Calculated properties

We ran rev-vdW-DF2 on a sheet of r-BN (R3m) (1 layer) and found that its EA is 1.68 eV. Experiment gives BN (cubic, F-43m) an electron affinity of -0.3 eV.

We ran PBE0@PBE on a (11-20)-oriented surface of AlInSb2 (#156) (t_film = 8.9 Å) and found that its EA is 3.34 eV.

When a (11-20)-oriented surface of AsGaInN (#156) (t_film = 7.4 Å) is calculated with LDA, the EA is 4.54 eV.

We ran HSE06 on a (110)-oriented surface of GeO4Sn (#109) (t_film = 9.4 Å) and found that its EA is 6.15 eV.

We ran SCAN on a (11-20) thin film of ClHNa2 (roughly 7 Å in thickness, corresponding to a {110} face of the cubic parent) and found that its EA is 1.14 eV.

When a (11-20)-oriented surface of Cd2SeTe (#156) (t_film = 6.7 Å) is calculated with PBE0@PBE, the EA is 3.31 eV.

When a (100)-oriented surface of HfO2 (hafnium(IV) oxide) (#12) (t_film = 18.9 Å) is calculated with PBE, the EA is 2.14 eV. Experimentally, HfO2 (phase not stated) has an electron affinity of 2.5 eV.

When a two-dimensional crystal of GeSb4Se4SnTe4 is calculated with r²SCAN, the EA is 4.59 eV.

We ran PBE0@PBE on a (11-20)-oriented surface of AsIn2P (#156) (t_film = 8.4 Å) and found that its EA is 3.38 eV.

We ran r2SCAN+D3(BJ) on a (010)-oriented surface of AlGa3N2P2 (#8) (t_film = 5.3 Å) and found that its EA is 4.32 eV.

We ran LDA on the (110) surface of rock-salt CaSe (Fm-3m) (12.5 Å film) and found that its EA is 2.82 eV. In experiments on CaSe (Fm-3m), the electron affinity is 2.32 eV (temperature dependence of conductivity and thermionic emission).

We ran LDA on a sheet of ZnCd3Se4 (I-42m) (3 layers) and found that its EA is 4.89 eV.

We ran LDA on a sheet of SnGeSe4 (P2/m) (1 layer) and found that its EA is 5.86 eV.

When a (100)-oriented surface of LiSbSn (#36) (t_film = 8.5 Å) is calculated with PBE, the EA is 3.73 eV.

When a (001)-oriented surface of YNbO4 (yttrium orthoniobate) (#13) (t_film = 7.9 Å) is calculated with WC, the EA is 3.66 eV.

When a (11-20)-oriented surface of AlGaSb2 (#160) (t_film = 8.7 Å) is calculated with AM05, the EA is 4.01 eV.

When a two-dimensional crystal of berndtite (stannic sulfide) (#164) (number of layers: 2) is calculated with HSEsol, the EA is 5.10 eV. As measured, SnS2 (P-3m1) has an electron affinity of 4.2 eV.

When a (010)-oriented surface of AsIn3PSb (#44) (t_film = 6.6 Å) is calculated with r²SCAN, the EA is 4.45 eV.

We ran r²SCAN on the (100) surface of Ga3As2Bi (I-4m2) (8.5 Å film) and found that its EA is 4.02 eV.

We ran PBE on a (100)-oriented surface of BiNa3O4 (#121) (t_film = 5.2 Å) and found that its EA is 4.16 eV.

We ran r²SCAN on a (11-20)-oriented surface of IKMgNiO6 (#149) (t_film = 10.4 Å) and found that its EA is 5.51 eV.

When a (11-20)-oriented surface of BeO2Zn (#156) (t_film = 8.9 Å) is calculated with HSE06, the EA is 3.03 eV.

When a (110)-oriented surface of GaAs (gallium monoarsenide) (t_film = 4.1 Å) is calculated with PBE0@PBE, the EA is 3.14 eV. In experiments on it, the electron affinity is 4.07 eV (single crystal, (110) face, photoelectric threshold minus gap).

We ran rSCAN on a (11-20)-oriented surface of CIn2S (#160) (t_film = 7.6 Å) and found that its EA is 4.34 eV.